Computed values

formula & symmetry & case & measured & method & remark & theoretical lowest direct bandgap [eV] \\
\hline
AlNbO$_{4}$ (aluminium niobate) & P2$_{1}$2$_{1}$2 & (010) surface, 4.9 Å thick film & - & GW (G0W0 from r²SCAN) & - & 5.621 \\
RbSbS$_{2}$ (001) surface & P$\bar{1}$ & 11.5 Å thick film & - & TM & - & 1.954 \\
LaScO$_{3}$ (lanthanum scandium oxide) & P$\bar{6}$m2 & - & LaScO3 (Pnma): band gap = 6.0 eV (onset of optical conductivity) & HISS & - & 4.085 \\
NiPS (010) surface & P2$_{1}$/c & 5.5 Å thick film & - & HSE12s & doubtful & 0.430 \\
ordered Hg$_{0.5}$Zn$_{0.5}$Te (100) surface & Pmn2$_{1}$ & 6.6 Å thick film & - & r2SCAN & - & 1.507 \\
beta-silver gallate & - & - & band gap = 2.18 eV (β, cristobalite structure) & PBEsol & - & 0.307 \\
GaAl2As3 & P3m1 & - & - & r2SCAN & - & 1.592 \\
In$_{5}$NP$_{3}$As (010) surface & Cm & 6.1 Å thick film & - & HSE06 & - & 1.681 \\
ordered Mg$_{0.4}$Zn$_{0.6}$S$_{0.2}$Se$_{0.8}$ (11$\bar{2}$0) surface & R3m & 4.0 Å thick film & - & HISS & - & 3.787 \\
AlBiSe & P2$_{1}$/m & - & - & rVV10 & - & 0.510 \\
AgHg$_{2}$AlSe$_{4}$ (100) surface & I$\bar{4}$2m & 15.0 Å thick film & - & PBEsol+D3 & - & 0.721 \\
ordered In$_{0.4}$Al$_{0.6}$P (100) surface & C2 & 4.4 Å thick film & - & HSEsol & - & 1.384 \\